Computed values

Crystal  Symmetry  Case  Theory  Remark  Result  measured
monoclinic yttrium oxide  C2/m, #12  -  DFT-HSE06  -  calculated least direct gap 5.82 eV  Y2O3 (bixbyite, Ia-3): band gap = 5.5 eV
monoclinic Cd2Pd11Ba4  C2/m, #12  -  DFT-r2SCAN  -  calculated band gap 0.00 eV  -
Si: the Si(001) surface with 2 Cl and 2 H added, structure bbcddf  -  -  Ours   (PBEsol)  -  energy from the start -1.30 eV  -
tetragonal CuXeI  P4/nmm, #129  -  DD-r²SCANH with spin-orbit coupling  -  calculated band gap 4.60 eV  -
monoclinic Ba3S4I2  C2/c, #15  -  r²SCAN+rVV10  -  energy of formation -1.85 eV per atom  -
rhombohedral sodium metathioborate  R-3c, #167  -  DFT-r2SCAN  -  energy of formation -0.91 eV per atom  -
tetragonal Ni2ScTbSb2  P-4m2, #115  -  DFT-r2SCAN  4f levels left out  calculated least direct gap 0.37 eV  -
Zn-doped GaAs (10^19.6 cm⁻³) grown at 1000 °C with an anion share of 0.6  -  -  VASP (PBEsol with hybrid band edges)  -  log10 of the solubility per cm³ 20.44; supersaturation -0.389 eV  -
magnesium-doped GaAs containing 30 mol% GaP, with a dopant concentration of 10^17 cm⁻³, after growth in 10^−1 bar of hydrogen at 900 °C and anion share 0.5 followed by annealing at 475 °C  -  -  VASP (PBEsol with hybrid band edges)  -  log10 of the holes per cm³ 16.98; acceptor level 0.0260 eV; supersaturation -0.706 eV  -
orthorhombic GaPtSc  Pnma, #62  -  DFT-r2SCAN  -  density 9.94 g/cm³; energy above competing phases -67 meV/atom; cohesive energy 5.33 eV/atom; states at Fermi level 0.43 per eV per atom  -
cation-first junction between GaAs and underlying Ga3InAs4 held at +1% strain  -  -  DFT-PBEsol  -  size of the barrier's strain 2.90 %  -
hexagonal Bi2Ti3CsSb3  P63/mmc, #194  -  r²SCAN+rVV10  -  density 6.69 g/cm³; energy above competing phases 20 meV/atom; cohesive energy 3.72 eV/atom; states at Fermi level 0.50 per eV per atom  -
hexagonal Cu2Th  P6/mmm, #191  -  DFT-r2SCAN  -  volume 19.2 Å³ per atom  volume = 19.02 Å³/atom (diffraction)
Sc3AlH  Pm-3m  (211) surface  r²SCAN+rVV10  -  surface energy 1.52 J/m²  -
eulytine (bismuth orthosilicate)  -  -  DFT-r2SCAN  -  density 6.74 g/cm³; energy above competing phases -24 meV/atom; cohesive energy 5.19 eV/atom  density = 6.6 g/cm³ (eulytite, 298 K, specific gravity)
AlSb-based alloy (AlAs fraction: 45%, dopant: Be, doping level: 10^17.4/cm³, growth temp.: 900 °C, anion share: 0.5)  -  -  Ours   (r²SCAN)  -  log10 of the holes per cm³ 17.34; log10 of the compensating charge per cm³ 12.81; log10 of the solubility per cm³ 19.81; supersaturation -0.952 eV  -
cubic TaNa3Te4  P-43m, #215  -  DFT-HSE06  -  calculated least direct gap 2.86 eV  -
B11 CuTi  -  (001)-oriented surface  DFT-PBE  -  work function 4.45 eV  -
rhombohedral FrSbO3  R-3, #148  -  HSE06+D3  -  energy of formation -1.60 eV per atom  -
monoclinic Rb2GeS3  C2/m, #12  -  r²SCAN+rVV10  -  net moment 0.00 μB per atom  -
Sn2TeO7  C2221  -  r²SCAN+rVV10  -  density 6.84 g/cm³; energy above competing phases 41 meV/atom; cohesive energy 4.47 eV/atom  -
SnS, doped with 10^18 cm⁻³ Na, grown at 700 °C with anion share 1 and 10^−2.5 bar of hydrogen, annealed at 275 °C  -  -  Ours   (r²SCAN)  hydrogen from H2 or its compound with the anion, whichever gives it the lower chemical potential  log10 of the holes per cm³ 20.41; acceptor level 0.00141 eV; log10 of the compensating charge per cm³ 15.05; supersaturation -0.663 eV  -
Al4SiC4  P63mc  -  DFT-r2SCAN  -  net moment 0.00 μB per atom  -
Ge-doped GaSb (10^18.1 cm⁻³) grown at 520 °C with an anion share of 0.5  -  -  Ours   (r²SCAN)  -  log10 of the holes per cm³ 18.27; acceptor level 0.0103 eV; log10 of the compensating charge per cm³ 12.46; supersaturation -0.646 eV  -
tetragonal barium tantalum oxynitride  P4/mmm, #123  -  DD-r²SCANH with spin-orbit coupling  -  calculated band gap 1.47 eV  BaTaO2N (Pm-3m): optical gap = 1.9 eV (powder, optical absorption edge)
monoclinic NiNb3Si3  C2/m, #12  -  DFT-r2SCAN  -  energy of formation -0.70 eV per atom  -
orthorhombic Cu2Ca3Si2  Immm, #71  (001)-oriented surface  DFT-r2SCAN  -  work function 2.36 eV  -
hexagonal PtLi  P-6m2, #187  (10-11)-oriented surface  DFT-r2SCAN  -  surface energy 1.42 J/m²  -
In2ThBr6  C2/c  interstitial H  the study of a defect (r²SCAN+rVV10, against HSE06's band edges)  -  defect's formation energy in mid-gap, under the growth that favours it 1.54 eV  -
monoclinic Zr2Br6Cl  C2/m, #12  (001)-oriented surface, against: TiO2  HSE06, with the vacuum from r²SCAN+rVV10  -  ionisation energy by HSE06 5.47 eV; electron affinity by HSE06 4.27 eV  -
triclinic Mg3Na4Sb2O10  P1, #1  -  DFT-r2SCAN  -  density 4.27 g/cm³; energy above competing phases 16 meV/atom; cohesive energy 4.45 eV/atom  -
orthorhombic GaNi2Y2  Immm, #71  -  DFT-r2SCAN  -  calculated band gap 0.00 eV  -